formula	space group	case	functional	remark	result	experiment
antiperovskite Sc3AlC	-	fixed Sc3GaC cell	WC	doubtful	density of states within about 0.2 eV of the Fermi level 0.215 states/eV per atom	-
ordered GeS0.5Se0.5	P21/m	uniaxially strained by -2.4% along [100], zero transverse strain	rev-vdW-DF2	-	hole mass (harmonic mean over directions) 0.498 m_e; energy relative to the unstrained cell 1.906 meV/atom; uniaxial stress, positive in tension -1.051 GPa	-
cubic SrZrO3	-	(111) plane strained biaxially by +2%	DFT-PBEsol	-	volume 14.4 Å³/atom	unstrained SrZrO3 (Pnma): volume = 13.79 Å³/atom (diffraction)
ordered W0.25Mo0.75Te2	Imm2	uniaxial strain ∥ [100]: -0.5%	DFT-PBE	doubtful	hole mass (harmonic mean over directions) 1.317 m_e	-
Ba2ZrTiO6	P4/mmm	-1.5% uniaxial strain along [001], other dimensions held	DFT-PBEsol	-	energy relative to the unstrained cell 3.419 meV/atom; uniaxial stress, positive in tension -5.259 GPa	-
Ga5AlN6	P3m1	(0001) plane strained biaxially by +0.8%	GFN1-xTB (tight binding)	-	energy relative to the unstrained cell 1.090 meV/atom; mean in-plane stress, positive in tension 1.661 GPa	-
La3Ta2N3O4	I-4m2	uniaxial strain ∥ [110]: -2.25%	DFT-r2SCAN	-	lattice constant a 4.021 Å; lattice constant c 20.84 Å; density 8.723 g/cm³; mean distance to the nearest neighbour 2.169 Å; shortest distance from O to its first shell of neighbours 2.017 Å; longest distance from O to its first shell of neighbours 2.332 Å	-
NaLaZr2O6	P4/mmm	-	MACE-MPA-0 (machine-learned potential)	-	shear modulus (Hill average) 69.29 GPa; Young's modulus (Hill average) 182.5 GPa; elastic constant C11 295.8 GPa; elastic constant C12 82.23 GPa; elastic constant C13 105.8 GPa; elastic constant C33 322.4 GPa	-
TiVO4	Cmmm	under biaxial strain of +1% in the (010) plane, other dimensions fixed	DFT-PBEsol	-	density of states within about 0.2 eV of the Fermi level 0.497 states/eV per atom; spin polarisation near the Fermi level 99.01 %; largest spin moment on one atom 0.751 μB; energy relative to the unstrained cell 3.892 meV/atom; mean in-plane stress, positive in tension 6.120 GPa	-
GeZrO3	I4/m	-	DFT (LDA)	-	hole mass (harmonic mean over directions) 1.585 m_e	-
Ga2NP	P3m1	(0001) plane strained biaxially by +1%	DFT-PBE	-	density of states within about 0.2 eV of the Fermi level 0.081 states/eV per atom; energy relative to the unstrained cell 2.126 meV/atom; mean in-plane stress, positive in tension 2.054 GPa	-
ordered CsI0.75Br0.25	Im-3m	under an applied pressure of 1.5 GPa	DFT-PBE	-	static dielectric constant 7.9	-